Relaxed structures from a DFT study of Au on Te's site in TeO2 (P41212)

They can include metastable forms and reference structures, such as a clean host or a free molecule. Learned potentials proposed many of the starting structures, and made any amorphous part.

A periodic cell (AuO64Te31, charge -2, atomic moments summing to 0.9 μB), relaxed in r2SCAN:
96
Lattice="0 9.6885 -7.7035 9.6885 0 -7.7035 -9.6885 0 -7.7035" pbc="T T T"
O -1.363 8.998 -20.613
O 1.119 7.971 -19.837
Te 4.675 9.545 -19.257
Te -0.15 9.551 -19.291
O -1.713 5.971 -18.739
O -0.718 8.39 -17.851
O 4.123 8.428 -17.85
Te -2.253 7.134 -17.338
Te 2.527 7.085 -17.318
O -3.543 5.476 -16.801
O 1.282 5.467 -16.75
O -1.145 6.618 -15.907
O 3.676 6.593 -15.909
O -1.177 1.824 -15.824
Te -4.698 4.989 -15.408
Te 0.102 4.953 -15.364
O -7.865 8.508 -14.99
O -3.069 8.54 -14.907
O 1.726 8.499 -14.884
O 6.557 8.51 -14.874
O 1.538 3.573 -14.781
O -3.107 3.699 -14.841
O -4.211 6.142 -14.013
O 0.653 6.09 -13.962
O 5.523 6.077 -14.002
Te -2.547 2.536 -13.474
Te -7.418 7.436 -13.536
Te -2.554 7.433 -13.475
Te 2.282 7.367 -13.482
Te 7.144 7.397 -13.474
O 0.496 1.272 -13.439
Te 2.079 2.451 -13.351
O -6.113 4.13 -12.953
O 3.584 4.17 -12.995
O -6.14 9.042 -12.973
O -1.3 8.97 -12.962
O 3.633 8.953 -13.026
O -1.208 4.113 -12.946
O -3.665 3.095 -12.052
O 5.983 3.063 -12.08
O 5.983 7.839 -12.051
O 1.199 7.928 -12.057
O -3.718 7.972 -12.076
O 1.248 3.247 -11.846
Te 4.667 4.703 -11.587
Te 4.744 9.514 -11.61
Te -4.985 4.666 -11.524
Te -0.174 4.744 -11.502
Te -0.138 9.538 -11.523
O -6.44 1.25 -11.266
O -1.759 1.2 -11.054
O -1.848 5.984 -11.06
O 3.097 6.025 -11.059
O 3.052 1.172 -11.046
O -6.624 5.985 -11.031
O 4.13 3.577 -10.157
O -0.691 8.326 -10.2
O 4.113 8.482 -10.164
O -5.519 3.585 -10.115
O -0.736 3.634 -10.084
O 9.043 3.55 -10.136
Te -7.235 2.079 -9.759
Te -2.32 2.282 -9.628
Te 2.561 2.305 -9.617
Te 7.438 2.271 -9.573
Te -2.291 7.143 -9.635
Te 2.538 7.142 -9.636
O -3.595 0.651 -9.147
O 1.28 0.659 -9.092
O 6.121 0.655 -9.103
O -3.609 5.52 -9.109
O 1.261 5.505 -9.119
O -6.112 1.536 -8.33
O 3.703 6.583 -8.27
O -1.186 1.727 -8.227
O 3.712 1.748 -8.231
O -1.177 6.556 -8.238
Te -4.734 0.099 -7.747
Te 0.135 0.134 -7.704
Te 4.982 0.128 -7.703
Au -9.155 0.532 -7.704
Te -4.726 4.961 -7.704
Te 0.129 4.98 -7.704
O -3.096 3.673 -7.202
O 1.748 3.708 -7.177
O -4.219 1.277 -6.36
O 0.661 1.276 -6.314
O 5.507 1.257 -6.287
O 0.656 6.118 -6.303
Te -2.603 2.525 -5.792
Te 2.305 2.558 -5.789
O -1.262 4.123 -5.259
O 1.171 3.048 -4.362
Te -0.142 4.673 -3.854
O -1.715 1.122 -3.273
O 1.275 0.495 -1.968

A periodic cell (AuO64Te31, atomic moments summing to 0.9 μB), relaxed in r2SCAN with forces of up to 0.10 eV/Å left:
96
Lattice="0 9.6885 -7.7035 9.6885 0 -7.7035 -9.6885 0 -7.7035" pbc="T T T"
O -1.395 9.009 -20.618
O 1.106 8.019 -19.87
Te -0.165 9.594 -19.329
Te 4.665 9.566 -19.252
O -1.683 5.997 -18.748
O -0.692 8.435 -17.867
O 4.134 8.444 -17.843
Te 2.54 7.098 -17.303
Te -2.201 7.163 -17.347
O -3.509 5.484 -16.807
O 1.326 5.473 -16.733
O -1.095 6.646 -15.912
O 3.689 6.611 -15.89
O -0.965 1.845 -15.811
Te -4.66 4.981 -15.426
Te 4.937 4.953 -15.367
Te 0.128 4.991 -15.349
O -7.875 8.689 -15.059
O -3.082 3.648 -14.873
O 1.737 8.52 -14.874
O 6.561 8.482 -14.873
O -3.059 8.611 -14.854
O 1.561 3.547 -14.793
O -4.148 6.13 -14.008
O 5.489 6.08 -13.979
O 0.682 6.099 -13.926
O 0.557 1.095 -13.564
Te -7.475 7.534 -13.599
Te -2.572 7.436 -13.468
Te 2.311 7.42 -13.47
Te 7.146 7.39 -13.463
Te -2.563 2.539 -13.438
Te 2.161 2.474 -13.365
O 3.566 4.102 -12.959
O -6.119 4.184 -12.979
O 3.661 8.962 -13.049
O -6.126 9.066 -12.986
O -1.246 4.112 -12.944
O -1.209 8.951 -12.89
O -3.714 7.966 -12.065
O -3.709 3.112 -12.047
O 6.016 3.058 -12.044
O 5.977 7.842 -12.041
O 1.273 8.038 -11.986
O 1.168 3.136 -11.906
Te -5.013 4.701 -11.56
Te 4.688 4.678 -11.57
Te 4.769 9.496 -11.61
Te -0.189 4.715 -11.503
Te -0.131 9.449 -11.376
O -1.771 1.225 -11.065
O -1.884 5.909 -11.064
O 3.096 5.991 -11.074
O 3.063 1.176 -11.046
O -6.613 6.001 -11.031
O -5.611 3.55 -10.16
O 4.115 8.456 -10.181
O -0.715 3.603 -10.073
O 4.17 3.577 -10.13
O 9.079 3.58 -10.132
O -0.724 8.202 -10.14
Te -7.141 2.239 -9.844
Te 2.565 7.114 -9.653
Te -2.305 2.295 -9.616
Te 2.574 2.303 -9.603
Te -2.376 7.047 -9.633
Te 7.549 2.253 -9.532
O -3.606 0.666 -9.157
O 1.282 0.699 -9.06
O -3.676 5.446 -9.134
O 1.228 5.505 -9.147
O 6.241 0.684 -9.038
O -6.191 1.512 -8.391
O 3.707 6.571 -8.259
O -1.192 1.731 -8.197
O 3.747 1.747 -8.239
O -1.278 6.472 -8.223
Au -9.195 0.484 -7.776
Te -4.72 0.121 -7.744
Te 5.026 0.132 -7.699
Te 0.14 0.162 -7.674
Te 0.121 4.986 -7.717
O -3.097 3.718 -7.172
O 1.739 3.714 -7.176
O -4.252 1.352 -6.39
O 0.655 6.211 -6.378
O 5.51 1.233 -6.251
O 0.675 1.279 -6.253
Te -2.603 2.538 -5.793
Te 2.305 2.553 -5.806
O -1.23 4.118 -5.26
O 1.226 3.068 -4.334
Te -0.12 4.694 -3.861
O 3.183 1.206 -3.571
O -1.609 1.102 -3.244
O 1.013 0.444 -2.068

A periodic cell (AuO64Te31, charge -5), relaxed in r2SCAN with forces of up to 0.12 eV/Å left:
96
Lattice="0 9.6885 -7.7035 9.6885 0 -7.7035 -9.6885 0 -7.7035" pbc="T T T"
O -1.356 9.061 -20.63
O 1.108 7.995 -19.89
Te -0.087 9.565 -19.341
Te 4.67 9.578 -19.291
O -1.694 5.922 -18.682
O -0.688 8.35 -17.899
O 4.08 8.455 -17.91
Te 2.49 7.096 -17.327
Te -2.203 7.164 -17.337
O -3.477 5.494 -16.693
O 1.277 5.477 -16.697
O 3.701 6.634 -15.95
O -1.117 6.697 -15.872
Au 0.267 0.854 -15.827
Te -4.69 5.011 -15.37
Te 0.098 4.963 -15.313
O -1.442 2.193 -15.168
O -7.886 8.409 -15.014
O -3.104 8.523 -14.962
O 1.736 8.542 -14.868
O 6.584 8.504 -14.881
O 1.505 3.597 -14.75
O -3.232 3.937 -14.474
O 5.597 6.099 -14.039
O -4.356 6.287 -14.002
O 0.681 6.114 -13.923
Te -7.402 7.406 -13.571
Te -2.432 2.504 -13.545
Te -2.631 7.387 -13.547
Te 2.279 7.424 -13.453
Te 7.18 7.399 -13.489
O 0.581 1.275 -13.337
Te 2.071 2.442 -13.332
O -1.178 8.863 -13.175
O -1.063 4.103 -12.964
O 3.617 4.326 -13.033
O -6.132 9.037 -13.008
O 3.678 9.025 -13.012
O -6.058 4.043 -12.923
O 5.92 3.138 -12.153
O 6.028 7.822 -12.069
O 1.22 8.046 -12.06
O -3.655 8.06 -12.095
O -3.661 3.142 -11.776
O 1.359 3.368 -11.817
Te 4.69 4.78 -11.605
Te -0.351 9.617 -11.642
Te 4.815 9.579 -11.62
Te -4.888 4.581 -11.475
Te -0.116 4.785 -11.496
O -6.209 1.393 -11.246
O 3.006 1.228 -11.102
O -1.887 5.941 -11.084
O 3.114 6.13 -11.076
O -1.721 1.175 -10.963
O -6.731 6.03 -11.048
O -0.897 8.377 -10.345
O 4.088 3.652 -10.203
O 4.181 8.545 -10.174
O 9.147 3.503 -10.129
O -0.67 3.657 -10.092
O -5.587 3.722 -9.973
Te -7.153 2.064 -9.696
Te -2.364 7.088 -9.662
Te 7.658 1.962 -9.619
Te -2.294 2.314 -9.615
Te 2.577 2.35 -9.64
Te 2.559 7.245 -9.627
O 6.137 0.437 -9.209
O -3.583 0.704 -9.101
O -3.599 5.46 -9.113
O 1.311 5.534 -9.088
O 1.332 0.709 -9.046
O 3.81 1.756 -8.343
O -1.158 6.553 -8.309
O 3.759 6.636 -8.335
O -5.968 1.728 -8.224
O -1.129 1.773 -8.216
Te 4.998 0.099 -7.763
Te -4.765 0.142 -7.738
Te 0.137 0.152 -7.708
Te -4.736 4.935 -7.688
Te 0.147 4.979 -7.72
O -3.181 3.663 -7.217
O 1.774 3.691 -7.161
O 5.577 1.292 -6.423
O -4.199 1.19 -6.272
O 0.626 1.239 -6.257
O 0.632 6.07 -6.282
Te -2.604 2.522 -5.765
Te 2.358 2.554 -5.767
O -1.248 4.108 -5.219
O 1.212 3.033 -4.363
O -2.006 1.14 -3.872
Te -0.114 4.662 -3.82
O 1.722 0.346 -1.883

A periodic cell (AuO64Te31, charge -4, atomic moments summing to 0.8 μB), relaxed in r2SCAN with forces of up to 0.14 eV/Å left:
96
Lattice="0 9.6885 -7.7035 9.6885 0 -7.7035 -9.6885 0 -7.7035" pbc="T T T"
O -1.359 9.07 -20.645
O 1.112 7.985 -19.893
Te -0.072 9.558 -19.373
O -1.691 5.956 -18.723
O -0.665 8.376 -17.921
O 4.106 8.45 -17.898
Te -2.185 7.17 -17.35
Te 2.514 7.087 -17.328
O -3.473 5.502 -16.703
O 1.304 5.463 -16.724
Au 0.027 0.954 -15.988
O 3.71 6.624 -15.939
O -1.082 6.682 -15.908
Te -4.693 5.011 -15.382
Te 4.965 4.955 -15.388
Te 0.121 4.947 -15.346
O -1.615 2.028 -15.225
O -7.891 8.397 -15.041
O -3.099 8.509 -14.964
O 1.739 8.51 -14.897
O 6.572 8.541 -14.881
O 1.527 3.563 -14.803
O -3.221 3.877 -14.553
O 5.598 6.111 -14.037
O -4.333 6.253 -13.994
O 0.694 6.08 -13.946
Te -7.41 7.399 -13.596
O 0.678 1.201 -13.491
Te -2.527 2.493 -13.483
Te -2.624 7.373 -13.549
Te 2.29 7.401 -13.475
Te 7.179 7.429 -13.492
Te 2.106 2.412 -13.383
O -1.202 8.878 -13.154
O -1.107 4.085 -12.97
O 3.619 4.348 -13.029
O -6.124 9.025 -13.016
O 3.646 9.011 -13.009
O -6.096 4.082 -12.935
O 5.943 3.13 -12.121
O 6.014 7.848 -12.074
O -3.65 8.033 -12.097
O 1.2 7.991 -12.087
O -3.707 3.124 -11.881
O 1.322 3.291 -11.867
Te -0.281 9.565 -11.65
Te 4.679 4.804 -11.594
Te -5.016 9.562 -11.596
Te 4.784 9.567 -11.613
Te -4.923 4.607 -11.5
Te -0.109 4.74 -11.525
O -6.296 1.352 -11.231
O 3.037 1.212 -11.099
O -1.866 5.933 -11.087
O 3.113 6.124 -11.061
O -1.719 1.177 -10.975
O -6.687 6.013 -11.045
O -0.827 8.364 -10.32
O 4.101 3.648 -10.199
O 4.155 8.552 -10.158
O 9.083 3.537 -10.15
O -0.656 3.634 -10.096
O -5.556 3.689 -10.008
Te -7.167 2.1 -9.698
Te 2.581 2.345 -9.658
Te -2.338 7.09 -9.677
Te 7.539 2.051 -9.619
Te -2.28 2.304 -9.614
Te 2.538 7.228 -9.607
O 6.137 0.517 -9.183
O -3.581 0.705 -9.105
O 1.325 0.698 -9.078
O -3.591 5.474 -9.111
O 1.309 5.54 -9.087
O 3.795 1.762 -8.331
O -1.164 6.558 -8.296
O 3.757 6.631 -8.319
O -6.005 1.698 -8.238
O -1.137 1.766 -8.203
Te -4.755 0.138 -7.74
Te 0.147 0.14 -7.729
Te 4.987 0.116 -7.74
Te 0.132 4.979 -7.728
O -3.143 3.665 -7.205
O 1.749 3.674 -7.181
O 5.496 1.297 -6.355
O -4.197 1.214 -6.292
O 0.655 1.218 -6.277
O 0.633 6.062 -6.284
Te -2.604 2.538 -5.764
Te 2.333 2.553 -5.779
O -1.255 4.125 -5.248
O 1.182 3.03 -4.373
Te -0.117 4.673 -3.848
O -1.931 1.084 -3.703
O 1.583 0.422 -1.832

A periodic cell (AuO32Te15, charge +1), relaxed in r2SCAN with forces of up to 0.20 eV/Å left:
48
Lattice="-9.6885 0 0 0 -9.6885 0 -4.8443 -4.8443 7.7035" pbc="T T T"
Te -9.523 -4.73 0.022
Te -4.665 -4.709 0.011
Au -9.807 -9.795 0.439
O -3.029 -5.885 0.504
O -3.007 -1.067 0.492
O -8.145 -6.145 0.637
O -8.061 -1.187 0.59
O -4.169 -8.316 1.326
O -4.174 -3.483 1.402
O -8.936 -3.605 1.45
Te -2.595 -2.301 1.839
Te -2.51 -7.092 1.854
Te -7.33 -2.38 1.859
Te -7.522 -7.149 2.119
O -10.556 -10.413 2.289
O -6.061 -10.346 2.316
O -9.207 -8.236 2.342
O -5.912 -5.588 2.322
O -10.829 -5.58 2.401
O -3.537 -11.25 3.289
O -3.53 -6.6 3.339
O -8.197 -11.605 3.539
O -8.218 -6.18 3.59
Te -5.02 -9.782 3.766
Te -9.695 -9.55 3.788
Te -4.939 -5.071 3.828
Te -9.867 -4.94 3.901
O -11.388 -8.586 4.273
O -6.604 -3.842 4.253
O -6.692 -8.598 4.379
O -11.659 -3.82 4.437
O -5.574 -11.064 5.049
O -10.388 -11.066 5.18
O -5.423 -6.303 5.162
O -10.378 -6.184 5.23
Te -7.25 -12.197 5.364
Te -11.883 -12.112 5.684
Te -11.969 -7.456 5.734
Te -7.063 -7.365 5.79
O -8.502 -4.089 6.184
O -13.218 -9.112 6.29
O -8.44 -8.952 6.31
O -4.59 -13.552 6.511
O -5.762 -12.938 7.011
O -11.027 -12.921 7.175
O -10.886 -7.963 7.173
O -5.969 -7.956 7.216
Te -9.572 -14.314 7.649

A periodic cell (AuO32Te15, charge +1), relaxed in r2SCAN with forces of up to 0.37 eV/Å left:
48
Lattice="-9.6885 0 0 0 -9.6885 0 -4.8443 -4.8443 7.7035" pbc="T T T"
Te -9.556 -4.676 0.048
Au -8.943 -9.354 0.124
O -0.32 -7.709 0.401
O -7.813 -1.322 0.381
O -3.083 -5.967 0.489
O -3.095 -1.046 0.521
O -7.908 -5.87 0.621
O -4.181 -3.529 1.324
O -4.315 -8.328 1.4
O -9.001 -3.488 1.434
O -9.498 -8.097 1.686
Te -7.264 -2.422 1.823
Te -2.633 -7.136 1.888
Te -2.578 -2.257 1.871
Te -7.296 -6.945 2.033
O -6.134 -10.383 2.34
O -10.867 -5.622 2.39
O -10.949 -10.427 2.469
O -5.983 -5.57 2.45
O -3.733 -11.435 3.293
O -3.621 -6.565 3.391
O -8.268 -11.608 3.487
O -8.379 -6.462 3.499
Te -5.035 -9.847 3.778
Te -10.018 -9.763 3.941
Te -9.868 -5.002 3.854
Te -4.877 -5.02 3.988
O -11.482 -3.667 4.164
O -6.646 -8.574 4.319
O -11.516 -8.581 4.394
O -6.63 -3.807 4.39
O -5.685 -11.043 5.12
O -5.508 -6.243 5.242
Te -7.436 -12.089 5.27
O -10.42 -11.038 5.259
O -10.423 -6.125 5.26
Te -12.099 -12.391 5.657
Te -12.063 -7.398 5.825
Te -7.123 -7.428 5.755
O -13.292 -4.445 5.867
O -8.517 -9.051 6.194
O -13.335 -9.014 6.277
O -8.421 -4.019 6.315
O -11.032 -12.939 7.102
O -10.93 -8.002 7.194
O -6.078 -8.032 7.203
Te -9.553 -14.366 7.67
Te -9.544 -9.581 7.686

A periodic cell (AuO64Te31, charge -3), relaxed in r2SCAN:
96
Lattice="0 9.6885 -7.7035 9.6885 0 -7.7035 -9.6885 0 -7.7035" pbc="T T T"
O -1.349 9.019 -20.65
O 1.11 7.901 -19.851
Te -0.11 9.503 -19.329
O -1.712 5.963 -18.744
O -0.696 8.387 -17.884
O 4.099 8.409 -17.875
Te -2.252 7.127 -17.349
Te 2.531 7.054 -17.335
O -3.51 5.472 -16.803
O 1.252 5.47 -16.761
O -1.143 6.633 -15.92
O 3.669 6.584 -15.901
Te -4.68 5.005 -15.406
Te 0.118 4.979 -15.33
O -7.88 8.184 -15.04
O -3.044 8.541 -14.892
O 1.768 8.549 -14.898
O 6.553 8.524 -14.895
O -3.09 3.799 -14.802
O 1.659 3.798 -14.72
O 5.548 6.089 -14.013
O -4.214 6.176 -14.012
O 0.614 6.208 -13.978
Te -2.508 2.518 -13.562
O 0.487 1.483 -13.497
Te -7.403 7.281 -13.522
Te -2.552 7.428 -13.466
Te 2.277 7.41 -13.479
Te 7.157 7.408 -13.501
Te 2.107 2.535 -13.371
O -6.073 4.091 -12.957
O -1.137 4.135 -12.953
O 3.608 4.271 -12.997
O -6.172 8.973 -12.998
O 3.665 8.986 -13.033
O -1.29 8.977 -12.928
O -3.614 3.09 -12.09
O 5.941 3.076 -12.105
O 6.01 7.838 -12.067
O -3.713 7.966 -12.066
O 1.217 8.009 -12.063
O 1.327 3.335 -11.816
Te -4.901 4.633 -11.558
Te 4.651 4.77 -11.557
Te -5.047 9.519 -11.591
Te 4.775 9.542 -11.612
Te -0.135 4.765 -11.496
Te -0.17 9.566 -11.483
O -6.341 1.315 -11.294
O 3.034 1.177 -11.06
O -1.672 1.199 -11.045
O -6.601 5.929 -11.005
O -1.841 5.994 -11.042
O 3.102 6.062 -11.022
O 4.108 3.6 -10.156
O -0.653 8.323 -10.166
O 4.142 8.537 -10.159
O 8.986 3.504 -10.106
O -5.403 3.593 -10.116
O -0.692 3.648 -10.08
Te -7.142 2.101 -9.743
Te -2.269 2.268 -9.636
Te 2.543 2.313 -9.637
Te 7.288 2.277 -9.588
Te -2.268 7.144 -9.609
Te 2.53 7.169 -9.559
O 5.989 0.621 -9.212
O -3.479 0.606 -9.136
O 1.26 0.659 -9.116
O -3.594 5.542 -9.099
O 1.314 5.517 -9.04
O -5.889 1.644 -8.388
O 3.801 6.594 -8.304
O 3.684 1.738 -8.243
O -1.138 1.756 -8.211
O -1.156 6.537 -8.214
O 8.179 1.812 -8.056
Te -4.7 0.108 -7.778
Te 0.142 0.135 -7.704
Te 4.949 0.123 -7.728
Au -8.847 0.841 -7.71
Te 0.136 4.938 -7.678
Te -4.716 4.966 -7.704
O -3.09 3.664 -7.206
O 1.754 3.676 -7.164
O -4.208 1.248 -6.352
O 5.529 1.305 -6.368
O 0.665 1.256 -6.295
O 0.63 5.978 -6.194
Te -2.62 2.521 -5.78
Te 2.324 2.531 -5.77
O -1.267 4.085 -5.229
O 1.19 3.023 -4.346
Te -0.158 4.629 -3.811
O -1.771 1.096 -3.246
O 1.485 0.484 -1.922

A periodic cell (AuO32Te15, charge -3), relaxed in r2SCAN with forces of up to 0.16 eV/Å left:
48
Lattice="-9.6885 0 0 0 -9.6885 0 -4.8443 -4.8443 7.7035" pbc="T T T"
Te -9.528 -4.781 0.018
Te -4.64 -4.669 0.009
Au -9.694 -0.055 0.022
O -7.964 -1.3 0.44
O -3.008 -5.983 0.486
O -8.134 -6.145 0.586
O -3.065 -1.053 0.56
O -4.205 -8.326 1.329
O -4.038 -3.545 1.381
O -8.977 -3.676 1.451
Te -2.49 -7.172 1.864
Te -7.442 -2.321 1.897
Te -2.461 -2.17 1.943
O -9.076 -8.371 2.001
Te -7.575 -7.289 2.04
O -6.026 -5.436 2.317
O -10.772 -5.616 2.408
O -6.134 -10.333 2.457
O -11.08 -10.293 2.683
O -8.59 -11.469 3.283
O -3.738 -11.464 3.294
O -3.561 -6.557 3.269
O -8.294 -6.41 3.595
Te -4.942 -4.947 3.755
Te -4.987 -9.844 3.859
Te -9.772 -4.93 3.864
Te -9.767 -9.808 3.966
O -11.292 -3.496 4.133
O -6.61 -8.594 4.418
O -6.598 -3.769 4.426
O -11.369 -8.443 4.462
O -5.424 -6.253 5.048
O -5.466 -10.986 5.268
O -10.444 -5.953 5.31
O -10.235 -10.906 5.396
Te -12.137 -12.4 5.677
O -3.629 -4.133 5.728
Te -7.131 -12.319 5.827
Te -6.998 -7.32 5.773
Te -11.995 -7.368 5.861
O -8.372 -8.899 6.335
O -8.519 -4.146 6.258
O -13.17 -9.057 6.374
O -11.016 -13.03 7.12
O -10.813 -7.894 7.239
O -5.888 -7.928 7.161
O -6.125 -12.864 7.282
Te -9.616 -14.385 7.699

A periodic cell (AuO32Te15, charge -3), relaxed in r2SCAN with forces of up to 0.33 eV/Å left:
48
Lattice="-9.6885 0 0 0 -9.6885 0 -4.8443 -4.8443 7.7035" pbc="T T T"
Te -9.552 -4.758 0.003
O -7.935 -1.293 0.426
O -3.067 -5.948 0.515
O -3.066 -1.038 0.543
O -8.168 -6.137 0.575
O -4.226 -8.325 1.347
O -8.991 -3.657 1.435
O -4.103 -3.507 1.369
Te -2.517 -7.149 1.864
Te -7.447 -2.312 1.89
Te -2.483 -2.164 1.93
O -9.164 -8.334 1.996
Te -7.634 -7.288 2.025
O -6.047 -5.467 2.326
O -6.144 -10.322 2.447
O -10.787 -5.596 2.394
O -11.073 -10.283 2.612
O -8.607 -11.448 3.265
O -3.735 -11.439 3.3
O -3.579 -6.53 3.287
O -8.316 -6.41 3.591
Te -4.965 -4.949 3.749
Te -9.779 -4.922 3.846
Te -5.005 -9.83 3.852
Te -9.813 -9.794 3.95
O -11.267 -3.453 4.102
O -6.621 -8.567 4.403
O -11.403 -8.408 4.411
O -6.626 -3.744 4.441
O -5.455 -6.218 5.077
O -5.499 -10.973 5.253
O -10.456 -5.931 5.298
O -10.342 -10.877 5.37
Te -12.145 -12.467 5.67
O -13.166 -4.329 5.705
Te -7.187 -12.264 5.803
Te -12.016 -7.337 5.829
Te -7.029 -7.307 5.766
O -8.379 -8.918 6.334
O -8.525 -4.125 6.264
O -13.194 -9.052 6.354
O -10.993 -12.981 7.128
O -10.822 -7.882 7.188
O -5.907 -7.887 7.158
O -6.174 -12.75 7.276
Au -4.838 -14.488 7.687
Te -9.624 -14.374 7.698
Te -9.524 -9.495 7.702

A periodic cell (AuO32Te15, charge -4, atomic moments summing to 0.7 μB), relaxed in r2SCAN with forces of up to 0.22 eV/Å left:
48
Lattice="-9.6885 0 0 0 -9.6885 0 -4.8443 -4.8443 7.7035" pbc="T T T"
Te -4.677 -9.306 0.133
Te -4.724 -4.704 0.07
O -7.937 -1.273 0.428
O -3.122 -1.12 0.55
O -3.269 -6.076 0.638
O -8.188 -6.121 0.673
O -9.1 -3.63 1.409
O -4.114 -3.563 1.436
Te -7.474 -2.305 1.844
O -9.167 -8.456 1.914
O -4.367 -8.458 1.851
Te -2.522 -2.197 1.949
Te -7.655 -7.369 2.016
Te -2.561 -7.129 2.053
O -10.893 -5.662 2.417
O -5.968 -5.491 2.363
O -6.185 -10.416 2.537
O -11.106 -10.261 2.544
O -8.662 -11.43 3.239
O -3.727 -11.476 3.352
O -3.556 -6.454 3.501
O -8.321 -6.526 3.594
Te -9.823 -9.747 3.818
Te -5.034 -9.881 3.911
Te -9.728 -4.916 3.855
Te -5.033 -4.933 3.852
O -6.656 -3.607 4.205
O -11.166 -3.462 4.176
O -6.681 -8.598 4.412
O -11.44 -8.402 4.39
O -5.636 -6.177 5.145
O -10.407 -6.032 5.229
O -5.607 -11.015 5.307
O -10.363 -10.846 5.282
Te -7.414 -12.296 5.624
O -8.705 -4.149 5.697
Te -11.883 -12.307 5.763
Te -7.161 -7.394 5.791
Te -11.954 -7.263 5.833
O -12.556 -4.397 6.12
O -13.205 -9.058 6.393
O -8.362 -9.056 6.411
Au -4.693 -13.629 6.841
O -5.976 -7.933 7.149
O -6.572 -12.941 7.19
O -10.763 -7.882 7.153
O -10.699 -12.514 7.271
Te -14.442 -9.595 7.693

A periodic cell (AuO32Te15, charge +1), relaxed in HSE06 with forces of up to 0.15 eV/Å left:
48
Lattice="-9.6885 0 0 0 -9.6885 0 -4.8443 -4.8443 7.7035" pbc="T T T"
Te -9.56 -4.684 0.004
Te -4.622 -9.476 0.051
Te -4.758 -4.684 0.134
O -7.894 -0.971 0.3
O -3.143 -1.116 0.512
O -3.101 -5.954 0.583
O -7.992 -6.041 0.652
O -9.029 -3.449 1.311
O -4.144 -3.509 1.434
O -4.183 -8.316 1.473
O -9.033 -8.547 1.68
Te -7.513 -2.103 1.783
Te -2.562 -2.218 1.911
Te -7.53 -7.258 1.97
Te -2.578 -7.015 2.005
O -6.083 -10.355 2.389
O -11.029 -10.28 2.414
O -10.832 -5.545 2.414
O -5.934 -5.504 2.593
O -8.585 -11.307 3.231
O -3.649 -11.361 3.346
O -8.492 -6.642 3.449
O -3.54 -6.245 3.495
Te -9.869 -9.746 3.744
Te -5.024 -9.84 3.841
Te -9.782 -4.999 3.87
Te -5.087 -5.254 4.19
O -11.292 -3.583 4.193
O -11.462 -8.453 4.348
O -6.772 -8.776 4.4
O -6.414 -3.841 4.513
O -5.425 -11.033 5.231
O -10.435 -10.883 5.206
O -10.405 -6.022 5.294
O -5.584 -6.555 5.351
O -3.963 -4.476 5.484
Te -11.83 -12.151 5.585
Te -7.301 -7.659 5.815
Te -11.976 -7.413 5.814
Te -6.937 -12.284 5.862
O -8.558 -9.167 6.315
O -13.272 -9.007 6.299
O -8.304 -4.063 6.396
O -10.925 -12.869 7.04
O -6.2 -8.191 7.238
O -10.847 -7.972 7.205
O -5.788 -12.696 7.286
Au -14.034 -14.05 7.542

A periodic cell (AuO32Te15, net moment 1 μB), relaxed in HSE06 with forces of up to 0.34 eV/Å left:
48
Lattice="-9.6885 0 0 0 -9.6885 0 -4.8443 -4.8443 7.7035" pbc="T T T"
Te -4.654 -9.516 0.018
Te -9.542 -4.676 0
Te -4.712 -4.697 0.055
O -7.88 -0.976 0.339
O -3.165 -1.162 0.511
O -3.106 -5.975 0.58
O -8.064 -6.089 0.673
O -8.975 -3.487 1.332
O -4.185 -8.358 1.422
O -4.187 -3.559 1.434
O -9.089 -8.643 1.843
Te -7.464 -2.108 1.797
Te -2.581 -2.253 1.917
Te -2.56 -7.094 1.971
Te -7.453 -7.161 2.067
O -11.067 -10.339 2.431
O -6.104 -10.319 2.424
O -10.845 -5.574 2.415
O -6.082 -5.668 2.575
O -8.577 -11.333 3.221
O -3.707 -11.418 3.332
O -3.584 -6.493 3.436
O -8.507 -6.603 3.513
Te -9.847 -9.77 3.707
Te -5.002 -9.828 3.85
Te -9.814 -4.986 3.858
Te -5.004 -5.089 4.061
O -11.386 -3.623 4.171
O -11.441 -8.447 4.317
O -6.657 -8.635 4.394
O -6.483 -3.754 4.469
O -10.456 -10.94 5.168
O -5.463 -10.974 5.252
O -5.568 -6.327 5.306
O -10.43 -6.003 5.295
Te -11.894 -12.194 5.589
O -3.916 -4.346 5.657
Te -7.179 -7.509 5.809
Te -11.97 -7.412 5.774
Te -6.959 -12.287 5.877
O -8.44 -9.09 6.332
O -13.237 -9.037 6.299
O -8.328 -4.106 6.37
O -10.946 -12.926 7.017
O -6.068 -8.061 7.213
O -10.824 -7.968 7.152
O -5.821 -12.708 7.316
Au -14.046 -14.045 7.642

A periodic cell (AuO32Te15, charge -1), relaxed in HSE06 with forces of up to 0.15 eV/Å left:
48
Lattice="-9.6885 0 0 0 -9.6885 0 -4.8443 -4.8443 7.7035" pbc="T T T"
Au -9.127 -9.126 0
Te -9.545 -4.676 0.013
Te -4.692 -4.692 0.001
O -7.876 -0.952 0.416
O -3.101 -6.008 0.532
O -3.116 -1.138 0.531
O -8.16 -6.128 0.655
O -4.201 -8.382 1.383
O -4.168 -3.574 1.393
O -8.968 -3.501 1.352
Te -7.45 -2.121 1.843
O -9.158 -8.534 1.904
Te -2.565 -7.151 1.915
Te -2.556 -2.24 1.934
Te -7.539 -7.213 2.06
O -6.098 -10.314 2.445
O -10.846 -5.607 2.408
O -11.052 -10.377 2.503
O -6.158 -5.622 2.469
O -8.542 -11.377 3.281
O -3.733 -11.445 3.32
O -3.632 -6.597 3.34
O -8.484 -6.574 3.554
Te -4.994 -5.037 3.844
Te -9.881 -9.838 3.861
Te -4.974 -9.819 3.853
Te -9.834 -4.99 3.852
O -11.418 -3.639 4.15
O -6.601 -8.577 4.385
O -11.441 -8.475 4.365
O -6.534 -3.697 4.423
O -10.466 -11.002 5.235
O -5.533 -6.208 5.201
O -5.469 -10.942 5.26
O -10.451 -6.001 5.297
Te -12.058 -12.382 5.644
Te -11.996 -7.409 5.79
Te -7.085 -7.399 5.77
O -3.689 -4.314 5.8
Te -6.964 -12.294 5.861
O -13.227 -9.045 6.321
O -8.418 -9.012 6.312
O -8.345 -4.122 6.352
O -10.973 -13.004 7.048
O -5.983 -7.96 7.173
O -10.852 -7.944 7.172
O -5.796 -12.719 7.289
Te -9.521 -14.389 7.692
